At the DFT (PBEsol) level, alpha-lithium metagallate shows an average ε$_{∞}$ of 3.734, a long-wavelength index of refraction (isotropic average) of 1.932 and a refractive index difference n$_{e}$ − n$_{o}$ of -0.157. Experimentally, LiGaO2 (Pna21) has an electronic permittivity of 2.9 (along b, spectroscopic ellipsometry) and a refractive index of 1.7477 (single crystal, at 500 nm, least principal value). According to DFT (PBEsol), the (001) face of KNa$_{2}$S$_{4}$Sb (I-42m, #121) (7.8 Å thick layer) has an electron affinity χ of 3.85 eV. At the revPBE level, the (10-10) face of Al$_{2}$CuIr (P6$_{3}$mc, #186) (7.2 Å thick layer) shows a computed band gap of 0.00 eV. According to PET-OMat-S (machine-learned potential), AlGa$_{2}$In$_{3}$N$_{6}$ (Cm, #8) has a bulk elastic modulus of 142 GPa. At the DFT (PBE) level, platinum substituting for nickel in B20 nickel monosilicide (1 of 16 replaced) shows a DOS near E$_{F}$ (about ±0.4 eV) of 0.376 states/eV per atom. According to DFT (PBE), a (110) film of AgCuNiSn (about 9 Å thick, with Au for the outermost Sn) has a DOS near E$_{F}$ (about ±0.2 eV) of 0.482 states/eV per atom. According to DFT (PBEsol), oxygen substituting for carbon in CNTi$_{2}$ (R-3m, #166) (1 of 7 replaced) has a DOS near E$_{F}$ (about ±0.4 eV) of 0.323 states/eV per atom. At the DFT (PBE) level, germanium substituting for silicon (site 2 of 4) in C$_{5}$Si$_{4}$Sn (R3m, #160) (1 of 12 replaced) shows a length of lattice vector a of 3.207 Å, a c-axis lattice parameter of 39.60 Å, a mean distance between the dopant and its 4 nearest neighbours of 2.017 Å and a change in average atomic volume of 1.003 %. At the PET-MAD-S 1.6 (machine-learned potential) level, B$_{2}$Ga$_{4}$PSb$_{5}$ (P1, #1) shows a Voigt–Reuss–Hill shear modulus of 46.36 GPa, a Hill-averaged Young's modulus of 112.9 GPa, a maximum zone-centre phonon frequency ω$_{max}$ of the modelled cell of 570.8 cm⁻¹, an E$_{mix}$ (ref. Ga$_{2}$BP$_{3}$ and Ga$_{2}$BSb$_{3}$, both Cc) of 56.30 meV atom⁻¹, a Poisson's ratio (Hill) of 0.218 and a Vickers hardness (empirical model) of 7.001 GPa. At the BLYP level, antimony substituting for tin in Heusler MnNi$_{2}$Sn (25% Sb substitution) shows a DOS near E$_{F}$ (about ±0.4 eV) of 0.618 states/eV per atom, a degree of spin polarisation around E$_{F}$ of -25.13 %, a net μ$_{spin}$ per cell of 15.63 μB and a maximum atom-resolved spin moment of 3.576 μB. At the DFT (PBEsol) level, a neutral zinc-on-beryllium antisite defect (site 2 of 2) in Be$_{3}$O$_{4}$Zn (I-42m, #121) (+0.5% biaxial (001) strain, 32-atom supercell, elemental reference states) shows a defect formation enthalpy ΔH$_{f}$ of 3.00 eV. At the DFT (PBEsol) level, STe$_{3}$Zn$_{4}$ (P-43m, #215) shows a computed band gap of 1.29 eV.